monoclinic BiSbTe4 [C2/m] / GGA-PBE / electronic DOS in a window of about ±0.2 eV centered on the Fermi energy 0.568 states/eV per atom
tetragonal CuZnCdScS4 [I-4] / GGA-PBEsol / crystallographic density Dx 4.101 g/cc / average nearest-neighbor distance 2.341 angstrom / lattice parameter a 5.498 angstrom / c-axis lattice parameter 11.10 angstrom / mean interatomic distance between zinc and its 4 nearest neighbouring atoms 2.322 angstrom / mean interatomic distance between cadmium and its 4 nearest neighbouring atoms 2.516 angstrom
KF [Fm-3m], (001) surface, 5.3 Å film / WC / theoretical Eg^dir 5.226 eV [expt.: bulk KF (Fm-3m): band gap 10.8 eV]
Ba2LaCu2TlO7 [Pmm2], neutral O vacancy (site 4 of 4), 26-atom cell / r²SCAN / electronic DOS in a window of about ±0.4 eV centered on the Fermi energy 0.197 states/eV per atom
β-elemental tin, (100) face, 14.6 Å film / GGA-PBEsol / electronic DOS in a window of about ±0.2 eV centered on the Fermi energy 0.576 states/eV per atom
CaTa2O6 [P42/mnm], (100) surface, 9.8 Å film / LDA / VBM depth below vacuum 7.85 eV
monoclinic Li2Mn3NbO8 [C2/m], Mg replacing Mn (MgMn) (site 2 of 2), 1 in 6 / r²SCAN / total magnetization of the cell 11 Bohr magnetons / largest atomic spin magnetic moment 3.634 Bohr magnetons
trigonal InGa3Al2N6 [P3m1], Cd replacing Al (CdAl) (site 1 of 2), 1 in 6 / GGA-PBEsol / lattice parameter a 3.234 angstrom / c-axis lattice parameter 15.82 angstrom / average of the 4 shortest interatomic distances from the doping site 2.217 angstrom / volumetric strain based on volume per atom 2.018 %
HfZr3N4 [R-3m] / r2SCAN+rVV10 / electronic DOS in a window of about ±0.4 eV centered on the Fermi energy 0.292 states/eV per atom
rhombohedral YInAl2O6 [R32] / LAK / hole effective mass mh* harmonically averaged over directions 0.843 m₀
trigonal iridium ditelluride [P-3m1] / PBE+D3(BJ) / electronic DOS in a window of about ±0.4 eV centered on the Fermi energy 0.530 states/eV per atom
PdInSn [P3m1], neutral Sn vacancy, 27-atom cell, from the pure elements / GGA-PBE / energy of formation 0.43 eV
orthorhombic VNbO4 [Imm2], (100) face, 8.0 Å film / r2SCAN+rVV10 (remark: doubtful: it includes the strain energy of another functional's geometry) / surface energy per unit area 0.66 J/m^2
BiSb3SeTe5, sheet / HSE06@PBE / theoretical widest band gap in the vicinity of the Fermi level 0.966 eV / theoretical energy gap between occupied and unoccupied states 0.966 eV
2H-MoTe2 [P63/mmc] / LDA / atomic volume 24.8 Å³/atom [expt.: volume 24.96 Å³/atom (diffraction)]
MgHgZnTe3 [P3m1], (11-20) surface, 4.5 Å film / GGA-PBEsol / VBM depth below vacuum 5.48 eV
orthorhombic Mg2LaNi [Cmcm] / LDA / electronic DOS in a window of about ±0.2 eV centered on the Fermi energy 0.610 states/eV per atom
MnP-type palladium monosilicide, (010) face, 13.8 Å film / GGA-PBE / electronic DOS in a window of about ±0.2 eV centered on the Fermi energy 0.343 states/eV per atom
tetragonal ordered Mg0.8Cd0.2S [I-4m2] / GGA-PBEsol / elastic Debye temperature θD 305.5 K
rhombohedral scandium sesquioxide [R-3c], neutral Sc interstitial (Sc_{i}), 40-atom cell / GGA-PBEsol (remark: doubtful) / total magnetization of the cell 0.227 Bohr magnetons / largest atomic spin magnetic moment 0.013 Bohr magnetons
chalcopyrite AgInSe2 [I-42d], (110) surface, 6.6 Å film / PBEsol+D3(BJ) / theoretical Eg^dir 1.290 eV [expt.: bulk AgInSe2 (chalcopyrite, I-42d): band gap 1.24 eV (300 K)]
monoclinic In4GaAlN6 [Cm], (010) face, 10.2 Å film / MACE-MPA-0 (machine-learned potential) / surface energy per unit area 1.43 J/m^2
tetragonal RhCuAl2 [P4/mmm], (110) face, 8.4 Å film / rVV10 / electronic DOS in a window of about ±0.2 eV centered on the Fermi energy 0.434 states/eV per atom
monoclinic ordered Mg0.4Zn0.6O [Cm], neutral Zn-on-Mg antisite defect (ZnMg) (site 1 of 2), 30-atom cell / r²SCAN / mean outward relaxation of the nearest neighbours around the defect 0.017 angstrom / largest displacement magnitude among host-lattice atoms 0.023 angstrom